First-principles data

PtAl3 (P21/m, No. 11) by r²SCAN => density 7.407 g/cm³, mean distance to the nearest neighbour 2.612 Å, lattice constant a 5.332 Å, lattice constant b 2.952 Å, lattice constant c 8.122 Å, β of the conventional cell 104.5 °
TiNi2 (Cmcm) by r²SCAN => density 7.556 g/cm³, mean distance to the nearest neighbour 2.442 Å, lattice constant a 7.743 Å, lattice constant b 4.459 Å, lattice constant c 4.208 Å, mean distance from the Ti site to its 10 nearest neighbours 2.558 Å
Zr6AlGa2N3 (C2/m, No. 12) by r²SCAN => density 6.462 g/cm³, mean distance to the nearest neighbour 2.434 Å, lattice constant a 5.635 Å, lattice constant b 9.751 Å, lattice constant c 7.313 Å, β of the conventional cell 104.8 °
IrB (Cmcm) by r²SCAN => density 16.32 g/cm³, mean distance to the nearest neighbour 2.062 Å, lattice constant a 3.227 Å, lattice constant b 7.215 Å, lattice constant c 3.548 Å, mean distance from the Ir site to its 7 nearest neighbours 2.335 Å
Cu2CdSiTe3S (Cm, No. 8) by HSE06 => density 5.484 g/cm³, mean distance to the nearest neighbour 2.401 Å, lattice constant a 8.435 Å, lattice constant b 8.523 Å, lattice constant c 7.053 Å, β of the conventional cell 125.4 °
Ni2AuPb (P4/mmm) by r²SCAN => density 14.16 g/cm³, mean distance to the nearest neighbour 2.717 Å, lattice constant a 4.250 Å, lattice constant c 3.387 Å, mean distance from the Pb site to its 12 nearest neighbours 2.813 Å
VHf2WC4 (Pmmm) by r²SCAN => density 12.03 g/cm³, mean distance to the nearest neighbour 2.216 Å, lattice constant a 3.157 Å, lattice constant b 4.432 Å, lattice constant c 6.314 Å, mean distance from the W site to its 6 nearest neighbours 2.229 Å
Sc4In2GaN7 (R3m, No. 160) by r²SCAN => density 5.979 g/cm³, mean distance to the nearest neighbour 2.236 Å, lattice constant a 3.199 Å, lattice constant c 54.25 Å, mean distance from the Ga site to its 6 nearest neighbours 2.186 Å
BaLuAgSe3 (Cmcm, No. 63) by HSE06 => density 6.823 g/cm³, mean distance to the nearest neighbour 2.760 Å, lattice constant a 4.237 Å, lattice constant b 14.18 Å, lattice constant c 10.65 Å, mean distance from the Lu site to its 6 nearest neighbours 2.887 Å
TiRuV2N4 (P3m1, No. 156) by r²SCAN => density 6.022 g/cm³, mean distance to the nearest neighbour 1.969 Å, lattice constant a 3.389 Å, lattice constant c 8.506 Å, mean distance from the Ru site to its 5 nearest neighbours 2.077 Å
LuGeS (P4/nmm, No. 129) by r²SCAN => density 7.868 g/cm³, mean distance to the nearest neighbour 2.679 Å, lattice constant a 3.698 Å, lattice constant c 8.629 Å, mean distance from the Lu site to its 9 nearest neighbours 2.918 Å
AuCuGa2Se4 (I-42m, No. 121) by r²SCAN => density 6.416 g/cm³, mean distance to the nearest neighbour 2.434 Å, lattice constant a 5.641 Å, lattice constant c 11.64 Å, mean distance from Se to its 4 nearest neighbours 2.471 Å
Ca2PdIn (P4/mmm, No. 123) by r²SCAN => density 5.049 g/cm³, mean distance to the nearest neighbour 3.126 Å, lattice constant a 3.600 Å, lattice constant c 7.647 Å, mean distance from the Pd site to its 8 nearest neighbours 3.064 Å
Ca2TeF2 (I4/mmm, No. 139) by r²SCAN => density 4.165 g/cm³, mean distance to the nearest neighbour 2.553 Å, lattice constant a 3.963 Å, lattice constant c 12.48 Å, mean distance from the Ca site to its 4 nearest neighbours 2.351 Å
TiTa2Mo (Fm-3m, No. 225) by r²SCAN => density 12.36 g/cm³, mean distance to the nearest neighbour 2.805 Å, lattice constant a 6.477 Å, mean distance from the Ta site to its 8 nearest neighbours 2.805 Å
Al6PAs2Sb3 (P3m1, No. 156) by r²SCAN => density 3.821 g/cm³, mean distance to the nearest neighbour 2.504 Å, lattice constant a 4.166 Å, lattice constant c 20.47 Å, mean distance from the Al site to its 4 nearest neighbours 2.556 Å
Ba2CuAgN (P4/mmm, No. 123) by r²SCAN => density 6.159 g/cm³, mean distance to the nearest neighbour 2.586 Å, lattice constant a 5.767 Å, lattice constant c 3.730 Å
CaAuIn2 (Cmcm, No. 63) by r²SCAN => density 8.196 g/cm³, mean distance to the nearest neighbour 2.899 Å, lattice constant a 4.577 Å, lattice constant b 10.83 Å, lattice constant c 7.632 Å, mean distance from Au to its 9 nearest neighbours 2.972 Å; vs experiment: a = 4.564, b = 10.748, c = 7.597 Å (diffraction, on the paper's own axes)
ordered SrGa1.5Al0.5 (Cm, No. 8) by PBEsol => density 4.940 g/cm³, mean distance to the nearest neighbour 2.841 Å, lattice constant a 10.83 Å, lattice constant b 4.685 Å, lattice constant c 7.663 Å, β of the conventional cell 134.6 °
Cs2Mg3SiAs4 (C222, No. 21) by r²SCAN => density 3.865 g/cm³, mean distance to the nearest neighbour 2.772 Å, lattice constant a 6.144 Å, lattice constant b 15.19 Å, lattice constant c 6.135 Å, mean distance from Cs to its 20 nearest neighbours 4.167 Å
Ag2CdGeS4 (I-4) by r²SCAN => density 4.762 g/cm³, mean distance to the nearest neighbour 2.353 Å, lattice constant a 5.796 Å, lattice constant c 10.98 Å, mean distance from the S site to its 4 nearest neighbours 2.474 Å; vs experiment: Ag2CdGeS4 (orthorhombic): density 4.827 g/cm³ (calculated from X-ray cell)
Na2S2O5 (P21/m, No. 11) by PBEsol => density 2.487 g/cm³, mean distance to the nearest neighbour 1.696 Å, lattice constant a 6.390 Å, lattice constant b 5.698 Å, lattice constant c 7.124 Å, β of the conventional cell 101.9 °
Nb3Fe3Ni3In2Ga (Imm2, No. 44) by r²SCAN => density 8.956 g/cm³, mean distance to the nearest neighbour 2.587 Å, lattice constant a 4.314 Å, lattice constant b 12.95 Å, lattice constant c 6.120 Å, mean distance from Ga to its 8 nearest neighbours 2.571 Å
Cs2HgBr3Cl (Cm, No. 8) by r²SCAN => density 4.518 g/cm³, mean distance to the nearest neighbour 2.972 Å, lattice constant a 16.30 Å, lattice constant b 4.724 Å, β of the conventional cell 120.0 °, mean distance from the Cs site to its 7 nearest neighbours 3.659 Å